First-principles data

According to LDA, the (1 1 0) Hf1 O4 Sn1 surface (space group I4₁md) (9.7 Å film) has an ionization potential of 8.13 eV. According to HSE06@PBE, the (10-10) aluminium nitride surface (10.7 Å film) has an ionization potential of 6.53 eV. As measured, AlN (P63mc) has an ionisation energy of 9.5 eV (air-exposed epitaxial film, unchanged after sputter and anneal, synchrotron ARUPS). According to PBE, a 2D sheet of Bi1 S2 Sb3 Se2 Te2 has an ionization potential of 5.15 eV. According to PBE+D3(BJ), a (10-10) film of AlAs (about 14 Å thick, with P for the outermost As) has an ionization potential of 5.45 eV. At the LDA level, the (11-20) wurtzite indium monoantimonide surface (4.6 Å film) shows an ionization potential of 5.09 eV. Experimentally, InSb (F-43m) has an ionisation energy of 4.77 eV (photothreshold). At the HSE06@PBE level, the (10-10) surface of wurtzite ZnO (space group P63mc) (8.4 Å film) shows an ionization potential of 7.31 eV. As measured, it has an ionisation energy of 8 eV ((10-10) face). At the rVV10 level, a 2D sheet of Cl6 Ga1 Ti1 (space group R3) (1 layer) shows an ionization potential of 5.68 eV. According to rVV10, a 2D sheet of 2H-stannic sulfide (space group P-3m1) (2 layers) has an ionization potential of 6.88 eV. Experimentally, SnS2 (P-3m1) has an ionisation energy of 6.54 eV. According to r2SCAN+D3(BJ), the (1 0 0) diindium trioxide surface (space group C2/m) (19.3 Å film) has an ionization potential of 6.80 eV. Measurements on In2O3 (Ia-3) find an ionisation energy of 8.15 eV. At the HSE06@PBE level, a 2D sheet of diantimony trisulfide shows an ionization potential of 5.85 eV. According to PBE+D3(BJ), a 2D sheet of Sb2 Se2 Sn1 Te2 (space group R3m) (2 layers) (remark: doubtful) has an ionization potential of 5.00 eV. At the WC level, the (0 0 1) lithium aluminium oxide surface (space group P4₁2₁2) (4.7 Å film) shows an ionization potential of 6.08 eV. At the LDA level, a 2D sheet of ordered W₀.₅Mo₀.₅S₀.₅Se₁.₅ (space group Pmn2₁) (1 layer) (remark: doubtful) shows an ionization potential of 5.44 eV. According to PBE, the (11-20) surface of Al4PBi2Sb (space group P3m1) (10.8 Å film) has an ionization potential of 4.59 eV. According to LAK, the (1 0 0) lanthanum copper oxyselenide surface (space group P4/nmm) (8.0 Å film) has an ionization potential of 3.67 eV. At the PBE+D3(BJ) level, a 2D sheet of ordered W₀.₅Mo₀.₅Se₂ (space group Pmma) (2 layers) shows an ionization potential of 5.00 eV. At the HSE06@PBE level, a 2D sheet of S1 Se1 W1 (space group Cm) (1 layer) (remark: doubtful) shows an ionization potential of 5.66 eV. At the RPBE+D3 level, the (1 1 0) cubic potassium tetrahydridoborate surface (space group F-43m) (9.5 Å film) shows an ionization potential of 6.45 eV. According to HSE06, the (110) surface of NaI (space group Fm-3m) (4.5 Å film) has an ionization potential of 6.51 eV. In experiments on NaI (Fm-3m), the ionisation energy is 7.26 eV (photoelectric threshold). At the PBE+D3(BJ) level, the (11-20) Al4 N3 P1 surface (space group P3m1) (8.2 Å film) shows an ionization potential of 4.47 eV. At the PBEsol level, the (0 1 0) O5 Ta1 V1 surface (space group P2₁/m) (3.7 Å film) shows an ionization potential of 6.89 eV. At the PBE level, a neutral missing tellurium atom (v_Te) (next to 2 Bi and 1 In) in a sheet of Bi2 In1 Sb1 Te6 (20-atom cell) (remark: doubtful) shows an ionization potential of 4.86 eV. At the PBEsol level, the (1 0 0) ordered MgSn₀.₅Si₀.₅N₂ surface (space group I-4) (11.8 Å film) shows an ionization potential of 5.27 eV. At the HSE06+D3(BJ) level, the (1 1 0) cadmium monoxide surface (space group F-43m) (7.2 Å film) shows an ionization potential of 6.54 eV.